Computed values

Formula  Symmetry  Method  Result  observed
BeBCN₃  P2₁/m, #11  AFQMC on cohesion (against r²SCAN)  ΔE_coh (AFQMC − DFT) -0.08 eV per atom  -
KCo2F6  F-43m  r²SCAN+U  magnetic energy difference ΔE = E_other − E_FM (lowest-energy other order) -115 meV per magnetic atom  -
SrCeN₂  Pmmm, #47  DD-r²SCANH with spin-orbit coupling  difference between the lowest direct and fundamental band gaps (E_dir − E_g) in DD-r2SCANH 0.00 eV  -
Tl₂Pb₃Se₄  P3̄m1, #164  r²SCAN  V/N 31 Å3/atom  -
NiAs₂O₆  P3̄1m, #162  r²SCAN+rVV10  magnetization M 0.0 μB/atom  -
K3NaFeCl6  C2  r²SCAN+U+rVV10  V/N 34 Å3/atom  K3NaFeCl6 (R-3c): volume 26.28 Å³/atom (diffraction)
potassium tetrafluoroiodate  I4/mcm, #140  PBE  magnetization M 0.0 μB/atom  -
barium nickel fluoride  Cmc2₁, #36  r²SCAN  maximum local magnetic moment 1.68 μ_B; saturation magnetization 0.00 T; magnetic energy difference ΔE = E_other − E_FM (lowest-energy other order) -49 meV per magnetic atom  ordered moment 1.96 μB (orthorhombic, for Ni, 4.2 K)